DFT results

TiSiO4 (P63mc) | SevenNet-l3i5 (machine-learned potential) | elastic constant C44 21.19 GPa
Ru2WTi (P4/mmm) | MACE-MPA-0 (machine-learned potential) | elastic constant C44 122.9 GPa
V2ScAgO6 (P4/mmm) | PET-OMat-S (machine-learned potential) | elastic constant C44 46.46 GPa | Poisson's ratio (Hill average) 0.342 | longitudinal speed of sound in a polycrystal 7.125 km/s | transverse speed of sound in a polycrystal 3.493 km/s | elastic Debye temperature 522.8 K
ordered InP0.5As0.5 (P3m1) | GFN1-xTB (tight binding) | elastic constant C44 14.98 GPa | Poisson's ratio (Hill average) 0.354 | Vickers hardness (empirical estimate) 2.953 GPa | longitudinal speed of sound in a polycrystal 4.117 km/s | transverse speed of sound in a polycrystal 1.956 km/s | elastic Debye temperature 217.7 K
RePb2LiO6 (Fm-3m) | GGA-PBEsol | elastic constant C44 54.72 GPa | Poisson's ratio (Hill average) 0.328 | longitudinal speed of sound in a polycrystal 4.123 km/s | transverse speed of sound in a polycrystal 2.084 km/s | elastic Debye temperature 301.9 K
CuAu-ordered In0.5Ga0.5P (P-4m2) | PET-OMAD-S+D3(BJ) (machine-learned potential) | elastic constant C44 45.52 GPa | Poisson's ratio (Hill average) 0.305 | Vickers hardness (empirical estimate) 5.190 GPa | longitudinal speed of sound in a polycrystal 5.137 km/s | transverse speed of sound in a polycrystal 2.720 km/s | elastic Debye temperature 322.9 K
wurtzite InN (P63mc) | GFN1-xTB (tight binding) | elastic constant C44 22.86 GPa | Poisson's ratio (Hill average) 0.335 | Vickers hardness (empirical estimate) 4.315 GPa | longitudinal speed of sound in a polycrystal 4.326 km/s | transverse speed of sound in a polycrystal 2.157 km/s | elastic Debye temperature 278.0 K [measured: Vickers hardness = 11.2 GPa, Debye temperature = 660 K (wurtzite, calorimetric, calorimetry); InN (P63mc): C44 = 55 GPa (film, grazing-incidence inelastic x-ray scattering)]
Sb2Te3 (R-3m) | PBE+D3(BJ) | elastic constant C44 38.17 GPa | Poisson's ratio (Hill average) 0.239 | longitudinal speed of sound in a polycrystal 3.375 km/s | transverse speed of sound in a polycrystal 1.977 km/s | elastic Debye temperature 206.8 K [measured: longitudinal speed of sound = 2900 m/s (bulk reference value), transverse speed of sound = 1.75 km/s (polycrystal, 300 K, resonant ultrasound), Debye temperature = 160 K]
ordered Sc0.4In0.2Ga0.4N (R3m) | PET-OMat-S (machine-learned potential) | elastic constant C44 73.05 GPa | Poisson's ratio (Hill average) 0.314 | longitudinal speed of sound in a polycrystal 6.913 km/s | transverse speed of sound in a polycrystal 3.603 km/s | elastic Debye temperature 537.5 K
B2 AlCo | r²SCAN | elastic constant C44 161.6 GPa | Poisson's ratio (Hill average) 0.249 | longitudinal speed of sound in a polycrystal 7.467 km/s | transverse speed of sound in a polycrystal 4.319 km/s | elastic Debye temperature 637.2 K [measured: Debye temperature = 630 K (calorimetric, adiabatic low-temperature calorimetry)]
MnCuBaYO5 (P4mm) | PET-OMat-S (machine-learned potential) | elastic constant C44 47.02 GPa
NaSnSb (P4/nmm) | GGA-PBE | elastic constant C44 1.42 GPa | Poisson's ratio (Hill average) 0.448